First-principles data

Compound, Symmetry, System, Method, Remark, Result, expt.
Co6Ir6Mo3Nb, "Imm2, No. 44", -, PBEsol, -, volume 13.0 A^3/atom, -
NiTi, "P4/nmm, No. 129", -, HSE06, -, volume 13.4 A^3/atom, NiTi (P21/m): volume 13.70 Å³/atom (diffraction)
Ga2Al9InP6Sb6, P1, close pair, HISS, doubtful: it includes the strain energy of another functional's geometry, defect pairing energy (negative when pairing is favourable) 0.034 eV, -
Ti2Ru, Cmcm, "(110) surface, 8.9 Å film", HISS, -, electron work function 3.24 eV, -